Computed values

According to PBE, Zn3S2Se (P3m1) (+4.5% biaxial strain in the (0001) plane) has a calculated smallest direct gap of 1.222 eV.

At the LDA level, Na3OI (Pm-3m) (+2.4% biaxial strain in the (001) plane) shows a calculated smallest direct gap of 2.108 eV.

According to PBE+rVV10L, Mo2S2SeTe (P3m1) (+0.5% biaxial strain in the (0001) plane) has a calculated smallest direct gap of 1.144 eV.

According to GW (G0W0 from PBE), LiZnN (F-43m) has a calculated smallest direct gap of 1.431 eV. In experiments on LiZnN (F-43m), the band gap is 1.91 eV (at an unstated temperature).

At the PBE level, TlTaO4 (Cmc2_1) (+1.6% biaxial strain in the (001) plane) shows a calculated smallest direct gap of 0.879 eV.

According to PBEsol, cubic perovskite RbCaBr3 has a calculated smallest direct gap of 4.339 eV.

At the HSE06@PBE level, KNaO (F-43m) (at 10 GPa) shows a calculated smallest direct gap of 4.329 eV.

According to HSE03, AlNbO4 (Pnc2) (-1.5% biaxial strain in the (100) plane) has a calculated smallest direct gap of 4.624 eV.

At the LDA level, wurtzite CdS (+2.25% shear strain between [11-20] and [0001]) shows a calculated smallest direct gap of 1.007 eV. Experimentally, unstrained CdS (P63mc) has a band gap of 2.45 eV (298 K).

According to mBJ, SrAl2ZrO6 (I-42m) (at 2.5 GPa) has a calculated smallest direct gap of 3.889 eV.

According to HSE06@PBE, MgCd2SnO4 (Amm2) (+2% uniaxial strain along [010]) has a calculated smallest direct gap of 1.253 eV.

According to PBE, Zn2SSe (P3m1) has a calculated smallest direct gap of 1.201 eV.

According to revPBE, BaSrZr2O6 (P4/mmm) has a calculated smallest direct gap of 3.500 eV.

At the LDA level, Cu2HgBr4 (I-42m) (remark: doubtful: the gap is so narrow that the bands may be crossed or inverted) shows a calculated smallest direct gap of 0.079 eV.

At the PBEsol level, In2GaAlO6 (Cm) (-3.6% biaxial strain in the (100) plane) shows a calculated smallest direct gap of 1.852 eV.

At the GW (G0W0 from PBE) level, MgTiO3 (P4mm) shows a calculated smallest direct gap of 5.108 eV. As measured, MgTiO3 (R-3) has a band gap of 3.7 eV (298 K).

According to PBE, an ultrathin sheet of Bi2Sb4Te9 (-1% biaxial strain in its plane) has a calculated smallest direct gap of 1.031 eV.

At the AM05 level, Y3In2Al2GaN8 (Cm) shows a calculated smallest direct gap of 1.450 eV.

At the HSE06@PBE level, Al3GaN4 (Pm-3m) shows a calculated smallest direct gap of 3.233 eV. As measured, Al0.75Ga0.25N (alloy, wurtzite, P63mc) has a band gap of 5.25 eV (film, 300 K, deep-UV photoluminescence).

According to PBE, SiC (P6_3mc) (-1% biaxial strain in the (0001) plane) has a calculated smallest direct gap of 3.060 eV. Experiment gives unstrained SiC (cubic, F-43m) a smallest direct gap of 6.0 eV (300 K).

According to B3PW91, B2 KCl (Pm-3m) has a calculated smallest direct gap of 7.044 eV. In experiments on KCl (Fm-3m), the band gap is 8.7 eV.

At the PBE+D3(BJ) level, BaZn2As2 (Pnma) (+3% uniaxial strain along [100], other dimensions held) shows a calculated smallest direct gap of 0.250 eV.

At the B3LYP+D3(BJ) level, Y6InAlN8 (C2/m) shows a calculated smallest direct gap of 2.300 eV.

At the LDA level, Cd3Ga2SnO8 (Cm) shows a calculated smallest direct gap of 0.292 eV.